Calculated properties

- SrMgP2O7 (P-1): r2SCAN+rVV10 V/N 12 Å3/atom; vs measured: SrMgP2O7 (P21/c): volume 12.72 Å³/atom (293 K, diffraction)
- CsZr2P3 (P-3m1): HSE06 theoretical electronic band gap 0.0 eV
- BiTh2N2(105) surface (I4/mmm, no. 139): r2SCAN surface energy γ 1.0 J/m^2
- RaPtP (P-6m2): r2SCAN magnetization M 0.0 μB per atom